DFT results

LAK gives rutile HfO2 a volume of 12.6 Å³/atom. In the lab, HfO2 (P21/c) shows a volume of 11.53 Å³/atom (diffraction).
PET-OMat-S (machine-learned potential) gives Ga2Al2N3As in Cmm2, No. 35 a formation energy of -0.52 eV/atom.
r2SCAN+D3(BJ)-ATM predicts that Sr5MgO6 in C2/m, No. 12 (+2% biaxial strain in the (100) plane) (remark: without LO-TO splitting) has a highest zone-center phonon of 456 cm-1.
DFT-LDA gives Cs2PbF6 in P-3m1 (at 4.5 GPa) a calculated smallest direct gap of 3.901 eV.